Compound & Symmetry & System & Theory & Remark & Result & experimental value \\
\hline
BaMg3O4 & Pm-3m & - & r²SCAN+D4 & doubtful & directional harmonic mean hole mass ⟨1/m_h*⟩⁻¹ 0.632 m_e & - \\
monoclinic bismuth tantalate (BiTaO4) & C2 & - & optB88-vdW & doubtful & calculated energy band gap 2.2 eV & BiTaO4 (P-1): band gap = 2.77 eV (powder, UV-visible diffuse reflectance) \\
trigonal ordered ZnSe0.125Te0.875 & P3m1 & -2% equibiaxial strain in (10-10) & DFT (PBEsol) & - & cell volume per atom 27 Å³ per atom & - \\
ZrTiNSe & P-6m2 & - & HISS & - & calculated energy band gap 0.0 eV & - \\
hexagonal zirconium nitride (ZrN) & P-62m & - & r2SCAN meta-GGA & - & density ρ 6.628 g/cc; mean nearest-neighbour (NN) spacing 2.219 Å; a-axis length 5.475 Å; cell parameter along the c axis 3.047 Å; Zr-site bond distance averaged over the first neighbor shell 2.248 Å & ZrN (fcc, Fm-3m): density = 7.32 g/cm³ \\
hexagonal ordered Sn0.5Ge0.25Si0.25 & P-6m2 & - & DFT-LDA & doubtful: the gap is so narrow that the bands may be crossed or inverted & calculated energy band gap 0.1 eV & - \\
MnCoNiMg & F-43m & - & HSE06 hybrid DFT & - & calculated energy band gap 0.0 eV & - \\
trigonal Ga2Al2N3P & P3m1 & - & DFT (PBEsol) & - & lowest optical-branch frequency at the BZ center (negative for an imaginary mode) 73.86 cm^-1 & - \\
trigonal HgAlSI & P3m1 & - & r2SCAN meta-GGA & doubtful & n_∞ (orientational average) 2.236 & - \\
monoclinic Zn3AsBr3 & Pm & - & r²SCAN+D3(BJ) & - & static k value 8 & - \\
AgGaTe2 & P1 & - & PET-MAD-S 1.6 (machine-learned potential) & - & ΔH_f -0.2 eV atom⁻¹ & AgGaTe2 (I-42d): formation enthalpy = -140.2 kJ/mol \\
rhombohedral Ba2ScBiO6 & R-3 & - & r2SCAN meta-GGA & doubtful; without LO-TO splitting & highest phonon wavenumber at q = 0 (without LO–TO splitting) 713 cm^-1 & - \\
tetragonal NbAu2Zn3 & P4/mmm & - & AM05 & - & cell volume per atom 15 Å³ per atom & - \\
tetragonal V2Sn & I4/mmm & +2% biaxial strain in (100), no Poisson relaxation & r2SCAN meta-GGA & without LO-TO splitting & highest phonon wavenumber at q = 0 (without LO–TO splitting) 270 cm^-1 & - \\
tetragonal BaEu4La & P4/mmm & - & DFT (PBEsol) & - & density ρ 6.165 g/cc; mean nearest-neighbour (NN) spacing 3.720 Å; a-axis length 3.819 Å; cell parameter along the c axis 16.32 Å; average of the 12 shortest interatomic distances from the La site 3.731 Å & - \\
YMn2Si2 & I4/mmm & - & PET-OMat-S (machine-learned potential) & - & lowest optical-branch frequency at the BZ center (negative for an imaginary mode) 170.3 cm^-1 & - \\
rhombohedral MnRu2Al & R-3m & - & HSE06 hybrid DFT & - & net spin moment 0.0 Bohr magnetons per atom & - \\
orthorhombic CdCuSb2 & Amm2 & - & PET-OMat-S (machine-learned potential) & - & bulk modulus K 41 GPa & - \\
rhombohedral NiCoSe2 & R-3m & - & DFT (PBEsol) & - & average DOS within approximately ±0.2 eV of the Fermi level 0.868 states/eV per atom; Fermi velocity averaged over the Fermi surface 2.004 10⁵ m/s; spin polarisation in the vicinity of the Fermi level -57.48 %; Voigt–Reuss–Hill shear modulus 26.56 GPa; E_Hill 72.87 GPa; c11 101.4 GPa & - \\
MgCd3SeTe3 & R3m & - & PET-OMat-S (machine-learned potential) & - & cell volume per atom 34 Å³ per atom & - \\
orthorhombic Y2Si3 & Fdd2 & - & r2SCAN meta-GGA & - & intrinsic resistivity at 300 K 55 μΩ cm & - \\
tetragonal NiAuSn & I4/mmm & uniaxial strain ε = -1.5% along [100] & rev-vdW-DF2 & - & average DOS within approximately ±0.2 eV of the Fermi level 0.656 states/eV per atom & - \\
hexagonal RhSn & P6_3/mmc & keeping the RhBi lattice & WC & - & lowest optical-branch frequency at the BZ center (negative for an imaginary mode) 103.2 cm^-1 & - \\
cubic PdAgZn2 & Fm-3m & - & HISS & - & c44 71.87 GPa; Poisson's ratio from the Hill-averaged bulk and shear moduli 0.375 & - \\